Calculated properties

VSeTe (space group P6̄m2, No. 187) by DFT-LDA => total magnetic moment per atom 0.16 Bohr magnetons per atom
NiPt (space group R3̄m, No. 166) by AM05 => total magnetic moment per atom 0.48 Bohr magnetons per atom [experimental value: Ni0.5Pt0.5 (alloy, Fm-3m): saturation moment per atom 0.22 μB (average moment per atom)]
VCu2Sn (space group Ama2) by GGA-PBE => total magnetic moment per atom 0.17 Bohr magnetons per atom
MnZnTiO4 (space group Imma), -1.5% uniaxial strain along [001] by GGA-PBE => total magnetic moment per atom 0.70 Bohr magnetons per atom
CrAl₉Sn₃Si₅ (space group P6̄2m, No. 189) by GGA-PBE => total magnetic moment per atom 0.00 Bohr magnetons per atom
Mn₂SSe (space group P6̄m2, No. 187), at 10 GPa by GGA-PBE => total magnetic moment per atom 0.00 Bohr magnetons per atom
ReNiGe (space group F4̄3m, No. 216) by GGA-PBE => total magnetic moment per atom 0.43 Bohr magnetons per atom
TaNiSi (space group F-43m), on the lattice of VNiSi by GGA-PBEsol => total magnetic moment per atom 0.00 Bohr magnetons per atom
TiBiFe₂O₆ (space group R3, No. 146) by HSE => total magnetic moment per atom 0.10 Bohr magnetons per atom
FeCoPtNi (space group Pmmm, No. 47) by WC => total magnetic moment per atom 1.37 Bohr magnetons per atom [experimental value: Fe0.25Co0.25Ni0.25Pt0.25 (alloy, Fm-3m): saturation moment per atom 1.464 μB (magnetization isotherm at 50 K)]
VPtSi (space group F4̄3m, No. 216), on the lattice of VCoSi by GGA-PBE => total magnetic moment per atom 0.26 Bohr magnetons per atom
FeIr₂Ni₄Ge (space group P4/mmm, No. 123) by GGA-PBE => total magnetic moment per atom 0.70 Bohr magnetons per atom
V₂NbMoO₈ (space group Cmmm, No. 65) by GGA-PBEsol => total magnetic moment per atom 0.32 Bohr magnetons per atom
SrRuO3 (space group Pm-3m), on the lattice of SrFeO3 by GGA-PBEsol => total magnetic moment per atom 0.18 Bohr magnetons per atom [experimental value: unstrained SrRuO3 (orthorhombic distorted perovskite (GdFeO3 type), Pnma): saturation moment per atom 0.28 μB (high-field magnetization)]
CoNiCu (space group Imm2, No. 44), +3% biaxial strain in the (100) plane, other dimensions held by GGA-PBE => total magnetic moment per atom 0.78 Bohr magnetons per atom
CaMnBi₂ (space group P4/nmm, No. 129), +3% shear strain between [110] and [001] by PW91 (remark: not the ground state) => total magnetic moment per atom 1.04 Bohr magnetons per atom
CrPtO₂ (space group C2/m, No. 12), +2% biaxial strain in the (010) plane by GGA-PBE => total magnetic moment per atom 0.00 Bohr magnetons per atom
modderite (CoAs), +1.5% biaxial strain in the (001) plane by GGA-PBE => total magnetic moment per atom 0.09 Bohr magnetons per atom
CoFeGa₄O₈ (space group F4̄3m, No. 216), at 9 GPa by DFT-LDA => total magnetic moment per atom 0.50 Bohr magnetons per atom
WTiV₂O₈ (space group Cmmm, No. 65) by DFT-LDA => total magnetic moment per atom 0.24 Bohr magnetons per atom
RuIrCo (space group P3m1, No. 156) by GGA-PBEsol => total magnetic moment per atom 0.00 Bohr magnetons per atom
La₂NiS₄ (space group I4/mmm, No. 139), -3% uniaxial strain along [001] by GGA-PBE => total magnetic moment per atom 0.15 Bohr magnetons per atom
NaMnRuO4 (space group P4322) by r²SCAN => total magnetic moment per atom 1.14 Bohr magnetons per atom
RuIr2TaO8 (space group Cmm2) by revPBE => total magnetic moment per atom 0.06 Bohr magnetons per atom